{"formula": "PdNiSn4", "sg": "P4/mmm", "xc": "r2SCAN+SOC", "density of states within about 0.2 eV of the Fermi energy [states/eV per atom]": 0.399}
{"formula": "O6P2Pd", "sg": "Pmna, no. 53", "case": "-1.5% uniaxial strain parallel to [100]", "xc": "GGA-PBEsol", "volume per atom [Å3/atom]": 13.8, "observed": "unstrained O6P2Pd (Pmna): volume = 13.41 Å³/atom (diffraction)"}
{"formula": "Nb2Pb", "sg": "I4/mmm", "xc": "PBEsol+SOC", "remark": "without LO-TO splitting", "ω_max(Γ) [cm-1]": 206}
{"formula": "Mg2SSe3Zn2", "sg": "Pc, no. 7", "xc": "r²SCAN", "volume per atom [Å3/atom]": 23.6}
{"formula": "Ag2HgSe2SiTe2", "sg": "Pc, no. 7", "xc": "r2SCANh+SOC", "calculated band gap Eg [eV]": 0.92}
{"formula": "BaScAgTe3 (barium scandium silver telluride)", "sg": "Cmcm, no. 63", "xc": "GGA-PBEsol", "bulk elastic modulus [GPa]": 43}
{"formula": "La2InGe (lanthanum indium germanide)", "sg": "P4/mmm, no. 123", "xc": "HSE", "wavenumber of the lowest-lying optical phonon at the Brillouin zone centre (negative if imaginary) [cm-1]": 59.00}
{"formula": "delafossite PdCoO2", "sg": "R-3m", "case": "+0.75% uniaxial strain along [1-100]", "xc": "GGA-PBEsol", "remark": "without LO-TO splitting", "ω_max(Γ) [cm-1]": 686, "observed": "unstrained PdCoO2 (delafossite, R-3m): highest zone-centre phonon = 730 cm⁻¹ (single crystal)"}
{"formula": "BaAgSi6", "sg": "P4/mmm", "xc": "PET-OMat-S (machine-learned potential)", "volume per atom [Å3/atom]": 19.9}
{"formula": "Ag2C3CuN3S3", "sg": "Cm, no. 8", "case": "(001) plane strained biaxially by +3.6%", "xc": "r²SCAN", "static relative permittivity": 7.1}
{"formula": "Mg2Zn2SeS3", "sg": "C2", "xc": "WC", "remark": "doubtful: it includes the strain energy of another functional's geometry", "formation energy [eV per atom]": -1.07}
{"formula": "Ba2Sb", "sg": "Fm-3m", "xc": "PET-OMat-S (machine-learned potential)", "volume per atom [Å3/atom]": 47.4}
{"formula": "ordered Mg0.5Zn0.5O", "sg": "P-3m1, no. 164", "xc": "GGA-PBEsol", "wavenumber of the lowest-lying optical phonon at the Brillouin zone centre (negative if imaginary) [cm-1]": 82.24, "mean phonon thermal conductivity κph at a temperature of 300 K [W/(m K)]": 6.434, "lattice contribution to the thermal conductivity normal to the c axis at room temperature [W/(m K)]": 7.681, "c-axis lattice thermal conductivity at room temperature [W/(m K)]": 3.940, "lattice thermal conductivity (κxx + κyy + κzz)/3 at room temperature with one isotope per element [W/(m K)]": 6.558}
{"formula": "Zr3VIn2C2", "sg": "P3m1", "xc": "HSE", "calculated band gap Eg [eV]": 0.00}
{"formula": "Ru7Ir", "sg": "P-6m2", "xc": "PET-OMAD-S (machine-learned potential)", "remark": "without LO-TO splitting", "ω_max(Γ) [cm-1]": 256}
{"formula": "W2Pt", "sg": "I4/mcm", "xc": "MACE-MPA-0 (machine-learned potential)", "remark": "without LO-TO splitting", "ω_max(Γ) [cm-1]": 220}